Crystal & Symmetry & System & Method & Result & measured \\
\hline
Li3Zn2SbO6 & C2/m, No. 12 & - & r2SCAN meta-GGA & formation enthalpy -1.9 eV per atom & - \\
Ho4Mn3RuSi4 & Pm, No. 6 & - & r2SCAN meta-GGA & volumetric mass density 7.71 g/cm3; energy above the convex hull of competing phases 20 meV/atom; density of states at the Fermi level 0.41 per eV per atom & - \\
Bi3InSe6 & R3m, No. 160 & temperature: 900, bands: hse06 & Boltzmann transport with scattering in proportion to the density of states (r²SCAN's bands fitted to HSE06's, with spin-orbit coupling) & Seebeck coefficient α (no doping, 900 K, 1/τ ∝ DOS) -189 μV/K & - \\
In4GeS4 & Pa-3, No. 205 & - & r²SCAN+rVV10 & formation enthalpy -0.6 eV per atom & - \\
(101) Y2GaS surface & Cmcm, No. 63 & - & r²SCAN+rVV10 & workfunction 3.3 eV & - \\
TiCrAs2 & Pmma, No. 51 & - & r2SCAN meta-GGA & total magnetic moment per atom 0.8 μB per atom & - \\
CuSc5S8 & F-43m, No. 216 & - & r2SCAN meta-GGA & volume per atom 21 Å³/atom & - \\
BaCrN2 & Cmce, No. 64 & - & r2SCAN meta-GGA & volume per atom 16 Å³/atom & - \\
Zr6CuBi2 & P-62m, No. 189 & - & r2SCAN meta-GGA & electrical resistivity at 300 K 60 μΩ·cm & - \\
(110) B2 IrAl surface & Pm-3m, No. 221 & - & r2SCAN meta-GGA & workfunction 5.1 eV & - \\
CdZnSn2As4 & I-4, No. 82 & - & r²SCAN+rVV10 & κ_lat along the a axis at room temperature from the phonon Boltzmann equation in r2SCAN 10.16 W/m·K; b-axis κ_l at room temperature obtained by solving the BTE with the r²SCAN functional 10.16 W/m·K; lattice contribution to the c-axis thermal conductivity at room temperature from Boltzmann transport theory at the r2SCAN level 10.17 W/m·K; Λ_50 at room temperature (phonon BTE, r2SCAN) 263.8 nm; direction-averaged phonon thermal conductivity of the isotopically pure crystal at room temperature from the Boltzmann transport equation with r2SCAN 10.32 W/m·K; 4-phonon to total scattering rate ratio for heat-carrying modes (phonon BTE, r2SCAN, 300 K) 15.6 % & - \\
Pb2P2Se6 & P21/c, No. 14 & - & HSE06 hybrid DFT & calculated band gap 2.3 eV & band gap = 1.88 eV \\
PuIn2Bi & P4/mmm, No. 123 & - & r2SCAN meta-GGA & bulk modulus 52 GPa & - \\
ZrTa2C3 & Immm, No. 71 & - & r2SCAN meta-GGA & volumetric mass density 11.60 g/cm3; energy above the convex hull of competing phases 10 meV/atom; density of states at the Fermi level 0.27 per eV per atom & - \\
MgTe & F-43m & - & HSE06 hybrid DFT & calculated minimum direct band gap 3.33 eV & band gap = 3.5 eV (quoted in the Experimental column of Table 1) \\
olivine-type BeAl2O4 & - & - & G0W0 from r²SCAN & calculated spin-orbit-corrected G0W0 minimum direct gap 9.98 eV; lowest direct bandgap relative to the fundamental bandgap (one-shot GW with spin-orbit interaction) 0.00 eV & - \\